hexagonal WSSe (P6̄m2, #187), cell parameters taken from ReSSe
functional: r2SCAN
calculated smallest direct gap: 1.403 eV
lab value: WSSe (alloy, P63/mmc): optical gap 1.77 eV (1 layer, micro-photoluminescence peak)

L12 TiPt₃
functional: optB88-vdW
volume: 15.4 Å³ per atom
lab value: volume 14.80 Å³/atom (diffraction)

trigonal ordered ZnS₀.₅Se₀.₅ (P3m1, #156), +1% equibiaxial strain in (0001)
functional: SevenNet-l3i5 (machine-learned potential)
energy relative to the unstrained cell: 1.641 meV/atom
mean in-plane stress, positive in tension: 1.178 GPa

wurtzite CdTe
functional: PBEsol
lattice constant a: 4.569 Å
lattice constant c: 7.494 Å
density: 5.884 g/cm³
mean distance to the nearest neighbour: 2.801 Å
shortest distance from Te to its first shell of neighbours: 2.801 Å
longest distance from Te to its first shell of neighbours: 2.805 Å
lab value: a = 4.57, c = 7.47 Å (wurtzite, 298 K), density 5.9 g/cm³ (wurtzite, 300 K)

tetragonal CoAl₄ (I4/mmm, #139)
functional: PBEsol
volume: 14.3 Å³ per atom

Ge2SiN4 (Cc), -3% uniaxial strain along [010]
functional: PBEsol
remark: without LO-TO splitting
highest zone-center phonon frequency: 907 cm⁻¹

B2 RuTi (Pm3̄m, #221)
functional: r2SCAN
density of states within about 0.2 eV of the Fermi level: 0.240 states/eV per atom
mean Fermi velocity: 6.700 10⁵ m/s
shear modulus (Hill average): 116.5 GPa
Young's modulus (Hill average): 299.0 GPa
elastic constant C11: 449.9 GPa
elastic constant C12: 118.8 GPa

tetragonal ordered PbZr₀.₅Hf₀.₅O₃ (P4/mmm, #123), cell parameters taken from Pb₂ZrTiO₆
functional: B3LYP
calculated smallest direct gap: 3.995 eV

rhombohedral Hf₅CN₄ (R3̄m, #166), ε_[0001] = -1%, uniaxial
functional: SevenNet-l3i5 (machine-learned potential)
volume: 11.8 Å³ per atom

InAl2B2N5 (R3m)
functional: PET-OMat-S (machine-learned potential)
formation energy: -0.59 eV per atom

RuNiCu (P3m1)
functional: r2SCAN
remark: doubtful: it includes the strain energy of another functional's geometry
formation energy: 0.20 eV per atom

trigonal CsAgCl₂ (P3̄m1, #164)
functional: r2SCAN
remark: doubtful
hole mass (harmonic mean over directions): 1.731 m_e